{"compound": "B1 AgCl", "system": "(001) face, t_film = 11.2 Å", "method": "DFT-PBE", "calculated smallest direct gap [eV]": 2.221, "lab value": "bulk AgCl (Fm-3m): smallest direct gap 5.15 eV (single crystal, direct transition at zone centre)"}
{"compound": "TiGeO4", "space_group": "Cmmm", "method": "PBE0", "calculated smallest direct gap [eV]": 3.682}
{"compound": "ordered Sr0.5Ca0.5O", "space_group": "P-6m2", "system": "(11-20) face, t_film = 5.1 Å", "method": "HSE06+D3(BJ)", "calculated smallest direct gap [eV]": 1.772}
{"compound": "Mg2H2O3", "space_group": "P-3m1", "system": "sheet, 1 layer", "method": "PBE0@PBE", "calculated smallest direct gap [eV]": 4.942}
{"compound": "zinc-blende GaAs", "space_group": "F-43m", "system": "(110) face, t_film = 22.0 Å", "method": "HSE06@PBE", "calculated smallest direct gap [eV]": 1.468, "lab value": "bulk GaAs (zincblende, F-43m): band gap 1.4 eV"}
{"compound": "antifluorite K2S", "system": "(111) face, t_film = 12.7 Å", "method": "DFT (LDA)", "calculated smallest direct gap [eV]": 2.119}
{"compound": "ZrSn2S6", "space_group": "C2/m", "system": "sheet, 2L", "method": "DFT (LDA)", "calculated smallest direct gap [eV]": 1.157}
{"compound": "zinc-blende CuCl", "space_group": "F-43m", "system": "(110) surface, 7.5 Å film", "method": "DFT-HSE06", "calculated smallest direct gap [eV]": 3.156, "lab value": "bulk CuCl (F-43m): band gap 3.4 eV (4 K)"}